When Pd2CaAs2 (I4/mmm) is calculated with PBEsol, the volume is 18.6 Å3/atom.
As measured, LiF (Fm-3m) has a volume of 8.17 Å³/atom (diffraction). We ran PET-OMAD-S (machine-learned potential) on B1 lithium fluoride and found that its volume is 8.0 Å3/atom.
Measurements on ZrC (Fm-3m) find a volume of 12.98 Å³/atom (298 K, diffraction). We ran LDA on rock-salt zirconium carbide (Fm-3m) and found that its volume is 12.6 Å3/atom.
In experiments on GaAs (F-43m), the volume is 22.59 Å³/atom (diffraction). We ran PET-OMAD-S+D3(BJ) (machine-learned potential) on zinc-blende gallium arsenide (F-43m) and found that its volume is 22.0 Å3/atom.
When ZrTaCN (P3m1) is calculated with revPBE, the volume is 11.8 Å3/atom.
When ordered Cd0.25Zn0.75O (P-43m) is calculated with SevenNet-l3i5 (machine-learned potential), the volume is 13.5 Å3/atom.
We ran PBEsol on ordered AlAs0.5Sb0.5 (P-4m2) (+2% biaxial strain in the (001) plane) and found that its volume is 26.4 Å3/atom.
Measurements on unstrained AlSb (F-43m) find a volume of 28.86 Å³/atom (diffraction). When AlSb (F-43m) (+3% biaxial strain in the (110) plane) is calculated with PBE+D3, the volume is 31.1 Å3/atom.